We ran PET-OMat-S (machine-learned potential) on Fe3Mn3Ni4 (P4/mmm, #123) (ε_[110] = +1.2%, uniaxial) and found that its volume is 11.2 Å³ per atom.
We ran LDA on Rh5Y (P6/mmm, #191) (remark: doubtful: it includes the strain energy of another functional's geometry) and found that its formation energy is -0.27 eV per atom.
We ran SevenNet-0 (machine-learned potential) on Ag2Co (P-3m1, #164) (remark: not the ground state) and found that its bulk modulus is 104 GPa.
We ran optB88-vdW on CsCl-type InY (remark: without LO-TO splitting) and found that its highest zone-center phonon frequency is 123 cm⁻¹.
We ran PBEsol on AlPd3 (Pm-3m, #221) (lattice parameters set to Ni3Al values) (remark: without LO-TO splitting) and found that its highest zone-center phonon frequency is 429 cm⁻¹.
We ran PBE0@PBE on tetragonal hafnium oxide ((001) plane strained biaxially by +3%) and found that its calculated smallest direct gap is 6.764 eV. Experimentally, unstrained HfO2 (monoclinic, P21/c) has a smallest direct gap of 5.61 eV (powder, 300 K, diffuse reflectance).
When N2NbZr (I41/amd, #141) ((001) plane strained biaxially by +3%) is calculated with WC (remark: doubtful: it includes the strain energy of another functional's geometry), the energy relative to the unstrained cell is 22.80 meV/atom.
When GaN2Y (P-6m2, #187) is calculated with PET-OMat-S (machine-learned potential), the lowest optical phonon at the zone centre (negative if imaginary) is -264.1 cm⁻¹.